r²SCAN predicts that AlGaIn5N7 in R3m, #160 (-1.5% uniaxial strain along [0001], other dimensions held) has a calculated band-gap energy of 1.21 eV. HSE06 predicts that FeTiV3Zr in R3m, #160 has a formation energy from the elements of 0.08 eV atom⁻¹. rMS-RPBEl gives AsAu3Ba2Sn4 in P-4m2, #115 a formation energy from the elements of -0.64 eV atom⁻¹. SCAN predicts that Ti2N2Se in P63/mmc has a DOS near EF (about ±0.2 eV) of 0.082 states/eV per atom. r²SCAN predicts that AsC2Nb4Zn in P-6m2, #187 has a unit-cell edge length a of 3.251 Å, a unit cell dimension c of 12.63 Å, a crystallographic density Dx of 7.697 g/cm³, an average nearest-neighbor distance of 2.334 Å, a shortest bond length from Nb to its first coordination sphere of 2.179 Å and a longest Nb–neighbour distance in the first coordination sphere of 2.238 Å. LDA predicts that CdPd3 in P6_3/mmc, #194 has a DOS near EF (about ±0.2 eV) of 1.044 states/eV per atom. HSE06 gives Cs2I6LiY in Fm-3m, #225 (+2% uniaxial strain along [110], other dimensions held) a calculated direct band gap of 4.068 eV, a strain energy Es of 1.086 meV atom⁻¹ and a stress along the uniaxial loading direction (positive for tension) of 0.419 GPa. SevenNet-l3i5 (machine-learned potential) predicts that AgCu4Sn in F-43m, #216 (remark: without LO-TO splitting) has a highest-frequency Γ mode without LO–TO splitting of 302 cm^-1. AM05 gives FeNi5 in P4/mmm, #123 (remark: doubtful: it includes the strain energy of another functional's geometry) a formation energy from the elements of -0.02 eV atom⁻¹. MACE-MPA-0 (machine-learned potential) predicts that Ba2NbO6Tl in R-3, #148 has a single-crystal elastic constant C11 of 93.56 GPa, a single-crystal elastic constant C12 of 186.1 GPa, a single-crystal elastic constant C13 of 75.86 GPa, a single-crystal elastic constant C33 of 174.7 GPa and a single-crystal elastic constant C44 of 8.14 GPa. PBEsol gives HLiSn in P2_1/m, #11 a formation energy from the elements of -0.16 eV atom⁻¹. Measurements on Rb2MnF5 (P4/mmm) find an ordered moment of 3.3 μB (for Mn, neutron powder diffraction). PBEsol predicts that Rb2MnF5 in P4/mmm has a maximum atom-resolved spin moment of 3.644 μ_B. PET-OMat-S (machine-learned potential) predicts that Fe3Ru2Pt4Ni3 in P2/m (remark: not the ground state) has a Voigt–Reuss–Hill shear modulus of 100.3 GPa, a polycrystalline Young's modulus (Hill) of 217.4 GPa, a VRH Poisson's ratio of 0.084, a polycrystalline P-wave velocity of 3.989 km s⁻¹, a transverse sound velocity vt of the polycrystalline aggregate of 2.688 km s⁻¹ and an elastic Debye temperature θD of 369.5 K. revM06 gives Ag2S3SeSnSr in P1, #1 a calculated band-gap energy of 2.60 eV. EAM (force field) predicts that Au8Pd3 in C2/m, #12 has a Voigt–Reuss–Hill shear modulus of 33.07 GPa, a polycrystalline Young's modulus (Hill) of 93.27 GPa, a VRH Poisson's ratio of 0.410, a polycrystalline P-wave velocity of 3.521 km s⁻¹, a transverse sound velocity vt of the polycrystalline aggregate of 1.375 km s⁻¹ and an elastic Debye temperature θD of 182.8 K. r²SCAN predicts that Ag2As2S7 in C2/m has a crystallographic density Dx of 3.676 g/cm³, an average nearest-neighbor distance of 2.228 Å, a unit-cell edge length a of 9.361 Å, a unit cell dimension b of 10.35 Å, a unit cell dimension c of 5.936 Å and a cell angle beta (conventional cell) of 112.0 deg. rev-vdW-DF2 predicts that MgPb4S3Se2 in I4/mmm, #139 (remark: doubtful: it includes the strain energy of another functional's geometry) has a formation energy from the elements of -0.76 eV atom⁻¹. LAK predicts that Ruddlesden–Popper Ba3Hf2S7 in I4/mmm, #139 (remark: doubtful: it includes the strain energy of another functional's geometry) has a formation energy from the elements of -2.21 eV atom⁻¹. MACE-MPA-0+D3(BJ) (machine-learned potential) gives NiO6SrTe in P312, #149 a Voigt–Reuss–Hill shear modulus of 43.43 GPa, a polycrystalline Young's modulus (Hill) of 113.9 GPa, a single-crystal elastic constant C11 of 199.9 GPa, a single-crystal elastic constant C12 of 95.20 GPa, a single-crystal elastic constant C13 of 51.46 GPa and a single-crystal elastic constant C33 of 138.9 GPa. r²SCAN gives vanadium(IV) sulfide (VS2) in Fd-3m, #227 a formation energy from the elements of -0.98 eV atom⁻¹. PET-OMAD-S (machine-learned potential) predicts that Zr4Ag in C2/m has a bulk modulus B0 of 94 GPa. r²SCAN gives CLu3Pb in Pm-3m, #221 (on the lattice of Lu3SnC) a bulk modulus B0 of 100 GPa. HSE06 gives O6Pb2ScTa in P2_1/c, #14 (at 6 GPa) a volume per atom of 12.9 A^3/atom. LDA gives Co2GePtSi2 in Amm2, #38 a calculated band-gap energy of 0.00 eV.